DFT results

Q: What does PBEsol give for LiMg2 (P-3m1)?
A: The density of states within about 0.2 eV of the Fermi energy is 0.439 states/eV per atom.

Q: What does r2SCAN give for SrZrZn4Si4 (P4mm) (remark: doubtful)?
A: The density of states within about 0.2 eV of the Fermi energy is 0.280 states/eV per atom.

Q: What does PBEsol give for VNbCP (P-6m2)?
A: The density of states within about 0.2 eV of the Fermi energy is 0.393 states/eV per atom.

Q: What does revPBE give for Pt2AuAg (P2/m)?
A: The density of states within about 0.2 eV of the Fermi energy is 0.505 states/eV per atom and the average band velocity magnitude at E_F is 6.185 10⁵ m/s.

Task: estimate the r2SCAN result for MnNi2Au (Pmm2).
Answer: density of states within about 0.2 eV of the Fermi energy 0.700 states/eV per atom, average band velocity magnitude at E_F 3.223 10⁵ m/s, spin polarisation near the Fermi level -59.47 % and highest spin moment of any atom 3.879 μ_B

Task: estimate the r2SCAN result for CsMn2P2 (I4/mmm).
Answer: density of states within about 0.2 eV of the Fermi energy 0.501 states/eV per atom, spin polarisation near the Fermi level -47.69 % and highest spin moment of any atom 2.173 μ_B
In experiments on it, the ordered moment is 2.94 μB (for Mn, at 3.5 K, by neutron diffraction, on a powder).

Q: What does PBEsol give for PdSe (Fm-3m)?
A: The density of states within about 0.2 eV of the Fermi energy is 0.569 states/eV per atom, the average band velocity magnitude at E_F is 9.507 10⁵ m/s, the modulus of rigidity (Hill average) is 24.60 GPa, the VRH Young's modulus is 69.44 GPa and the ΔE relative to P42/m is 99.60 meV/atom.

Task: estimate the PBEsol result for MgAuGa (I-4m2).
Answer: density of states within about 0.2 eV of the Fermi energy 0.382 states/eV per atom and average band velocity magnitude at E_F 12.15 10⁵ m/s

Q: What does PBE+D3 give for InGaPSb (Pmn21) (remark: doubtful)?
A: The density of states within about 0.2 eV of the Fermi energy is 0.035 states/eV per atom.

Q: What does vdW-DF-C09 give for B2 IrAl (Pm-3m) (under 4 GPa) (remark: doubtful)?
A: The density of states within about 0.2 eV of the Fermi energy is 0.268 states/eV per atom.

Q: What does PBEsol give for WSb (P63/mmc) (remark: doubtful)?
A: The density of states within about 0.2 eV of the Fermi energy is 0.482 states/eV per atom and the average band velocity magnitude at E_F is 3.733 10⁵ m/s.

Q: What does r2SCAN+rVV10 give for Fe2CoPd5 (P4/mmm) (remark: doubtful: the average over energy may be far from the value at the Fermi level itself, and can even change the other way)?
A: The density of states within about 0.2 eV of the Fermi energy is 0.459 states/eV per atom and the spin polarisation near the Fermi level is -48.46 %.

Q: What does r2SCAN give for Zr2WAlN4 (Cm) (remark: doubtful: the average over energy may be far from the value at the Fermi level itself, and can even change the other way)?
A: The density of states within about 0.2 eV of the Fermi energy is 0.258 states/eV per atom.

Q: What does r2SCAN+rVV10 give for Pd2Cu2InSnBi2 (P3m1)?
A: The density of states within about 0.2 eV of the Fermi energy is 0.341 states/eV per atom.

Task: estimate the PBE result for Co2SiGe (Pmc21).
Answer: density of states within about 0.2 eV of the Fermi energy 0.701 states/eV per atom

Q: What does r2SCAN give for CoCu (P3m1) (+1% biaxial strain in the (0001) plane)?
A: The density of states within about 0.2 eV of the Fermi energy is 0.495 states/eV per atom, the spin polarisation near the Fermi level is -41.87 % and the highest spin moment of any atom is 1.952 μ_B.